Simulation summary

- monoclinic La6As2SbBi3 in #12: r²SCAN average volume per atom 34.2 A^3/atom
- monoclinic Li5AlO4 (pentalithium aluminate) in #10: SevenNet-l3i5 (machine-learned potential) (remark: without LO-TO splitting) maximum zone-center phonon frequency (no LO-TO splitting) 685 1/cm
- rhombohedral InPt in #166: PBEsol DOS near EF (about ±0.4 eV) 0.376 states/eV per atom
- Ti2Ag in I4/mmm: WC (remark: without LO-TO splitting) maximum zone-center phonon frequency (no LO-TO splitting) 294 1/cm
- tetragonal SnCs2Cl2I2 in #139, (100) plane strained biaxially by +0.8%: HSE06 average volume per atom 44.5 A^3/atom
- monoclinic PbNiZr2 in #11, in the Zr2NiGe lattice: BLYP DOS near EF (about ±0.2 eV) 1.011 states/eV per atom
- Lu2PdZnO6 in R-3: PBEsol computed band-gap energy 1.60 eV
- InN (indium mononitride): r²SCAN average volume per atom 15.6 A^3/atom; vs expt.: volume = 15.39 Å³/atom (diffraction)
- tetragonal GaK4Br5 in #79, (001) biaxial strain, ε∥ = +3%, ε⊥ = 0: MN12-SX computed band-gap energy 4.21 eV
- SiP in R-3m: MACE-MPA-0+D3(BJ) (machine-learned potential) enthalpy of formation -0.17 eV per atom; vs expt.: SiP (Cmc21): formation enthalpy = -62 kJ/mol (298 K, relative to white phosphorus)
- PdIn in Pm-3m, +1.5% uniaxial strain along [111]: MACE-MPA-0 (machine-learned potential) average volume per atom 17.9 A^3/atom
- monoclinic SnHgCu2STe3 in #8, at 1.5 GPa: optB88-vdW DOS near EF (about ±0.2 eV) 0.079 states/eV per atom
- ThSi2-type yttrium disilicide, +1.5% uniaxial strain parallel to [100]: HSE06 computed band-gap energy 0.00 eV; vs expt.: unstrained YSi2 (phase not stated): band gap = 0 eV (metallic, no gap)
- monoclinic GeN3Cl in #11: PBEsol enthalpy of formation 0.10 eV per atom
- monoclinic Zn4SSeTe2 in #8, +3% [010] uniaxial strain, lateral dimensions fixed: DD-r2SCANH computed min. direct gap 1.539 eV
- rhombohedral HgMg4S2Se3 in #160: HSE06 average volume per atom 25.5 A^3/atom
- rhombohedral AgAuCl6 in #148: r2SCAN+rVV10 (remark: doubtful: it includes the strain energy of another functional's geometry) enthalpy of formation -0.36 eV per atom
- monoclinic Zr2IClBr4 in #6: HSE06+D3(BJ) computed min. direct gap 0.972 eV
- monoclinic ZnCd2O3 in #9, at 2.5 GPa: r2SCAN50 computed band-gap energy 4.40 eV
- TaTiC in Cm: r²SCAN average volume per atom 13.4 A^3/atom
- orthorhombic Sn2Cu2InAg3 in #38: PBEsol average volume per atom 18.0 A^3/atom
- triclinic Hg3CdMgO5 in #1: r²SCAN (remark: doubtful: two programs disagree under PBEsol) hole effective mass (harmonic mean over directions) 2.100 m₀
- CaAgSbO4 in I-4, on the lattice of CaAgAsO4: r²SCAN εs 7.7
- B1 lutetium monoselenide: HSE06 average volume per atom 22.2 A^3/atom; vs expt.: volume = 21.67 Å³/atom (diffraction)